Computed values

Calculations on LaAl6 in No. 221 with WC (remark: doubtful: differences from other cells or methods may come from unequal k-meshes, smearings or other settings) yield a N(E) within ~0.2 eV of EF of 0.981 states/eV per atom.
With PET-OMAD-S (machine-learned potential), we obtain for double perovskite Cs2AgSbCl6 an atomic volume of 29.6 A^3/atom. Experimentally, it has a volume of 30.32 Å³/atom (213 K, diffraction).
Calculations on ordered Mg0.5Zn0.5 in No. 187 with DFT-LDA (remark: without LO-TO splitting) yield a highest Γ-point phonon frequency of 269 cm-1.
Calculations on ZrSn3Se8 in No. 164 with rVV10 (remark: doubtful: the gap is so narrow that the bands may be inverted) yield a conduction-band effective mass of 0.40 m_e.
Calculations on In in No. 221 with r2SCAN meta-GGA yield a N(E) within ~0.2 eV of EF of 0.516 states/eV per atom and a mean Fermi velocity ⟨vF⟩ of 14.13 10⁵ m/s.
Calculations on a sheet of Mo2SSe3 (+2% uniaxial strain in its plane, at right angles to a shortest lattice vector) with GFN1-xTB (tight binding) yield an energy difference ΔE with respect to the unstrained lattice of 2.888 meV/atom and a σ2D (uniaxial, tensile positive) of 1.405 N/m.
With PBE+D3(BJ), we obtain for ordered Hf0.75Zr0.25S1.25Se0.75 in No. 6 a ΔEf of -1.56 eV per atom.
With r2SCAN meta-GGA, we obtain for ordered Ga0.5Al0.5As in No. 156 (+2.4% equibiaxial strain in (0001)) an energy difference ΔE with respect to the unstrained lattice of 13.58 meV/atom and an average in-plane stress (tensile positive) of 3.872 GPa.
Calculations on ordered Ba2Mg0.5Zn0.5As2 in No. 23 (-0.75% equibiaxial strain in (001)) with DFT (PBE) yield an energy difference ΔE with respect to the unstrained lattice of 0.887 meV/atom and an average in-plane stress (tensile positive) of -0.571 GPa.
Calculations on InGaSbAs in P3m1 with DFT (PBEsol) yield a N(E) within ~0.2 eV of EF of 0.118 states/eV per atom.
With DFT (PBE), we obtain for PtNi2 in I4/mmm (-1.6% uniaxial strain along [110]) a N(E) within ~0.2 eV of EF of 1.583 states/eV per atom, a mean Fermi velocity ⟨vF⟩ of 2.847 10⁵ m/s, a spin polarization P close to the Fermi level of -70.83 %, a maximum local spin moment of 0.708 μ_B, an energy difference ΔE with respect to the unstrained lattice of 1.825 meV/atom and a σ (uniaxial, tension positive) of -2.730 GPa.
With HSE06@PBE, we obtain for ZrSnHf2Si2O12 in No. 5 a calculated electronic band gap of 5.71 eV.
Calculations on ZrTi6PtSi8 in Pm (at 5 GPa) with r2SCAN meta-GGA yield an atomic volume of 14.7 A^3/atom.
Calculations on alpha-quartz SiO2 in P3221 with SevenNet-l3i5 (machine-learned potential) yield a total energy with respect to the P6322 structure of 5.38 meV/atom.
With PET-MAD-S 1.6 (machine-learned potential), we obtain for Fe4Co in No. 166 an atomic volume of 9.8 A^3/atom.
With PET-OMAD-S (machine-learned potential), we obtain for rock-salt LiCl in No. 225 (remark: doubtful: it includes the strain energy of another functional's geometry) a total energy with respect to the I4/mmm structure of -58.75 meV/atom.
With DFT (PBEsol), we obtain for In4B4As3Sb5 in No. 25 (uniaxial ε_[100] = +1.5%, ε⊥ = 0) a N(E) within ~0.4 eV of EF of 0.197 states/eV per atom, an energy difference ΔE with respect to the unstrained lattice of 1.222 meV/atom and a σ (uniaxial, tension positive) of 1.304 GPa.
With r2SCAN meta-GGA, we obtain for MoGaAs in I4mm (+0.8% biaxial strain in the (110) plane) a N(E) within ~0.2 eV of EF of 0.171 states/eV per atom and a mean Fermi velocity ⟨vF⟩ of 3.706 10⁵ m/s.
With r2SCAN+rVV10, we obtain for Mo4SSeTe6 in P3m1 (-1.6% biaxial strain in the (0001) plane) an atomic volume of 23.4 A^3/atom.
Calculations on 2H-GaP with WC yield a stiffness matrix element C33 of 185.7 GPa and a stiffness matrix element C44 of 40.31 GPa.
With MACE-MPA-0 (machine-learned potential), we obtain for NaLiIr2O4 in P2/m (remark: without LO-TO splitting) a highest Γ-point phonon frequency of 491 cm-1.
Calculations on PdSe2 in Pa-3 with DFT (PBEsol) yield an atomic volume of 19.5 A^3/atom. Experimentally, PdSe2 (Pbca) has a volume of 21.20 Å³/atom (diffraction).
Calculations on HfSSe in No. 156 ([1-100] axis strained uniaxially by +0.75%) with PBE+D3(BJ) yield an atomic volume of 23.0 A^3/atom.
With DFT (PBEsol), we obtain for LaHfNO2 in I212121 an atomic volume of 13.6 A^3/atom.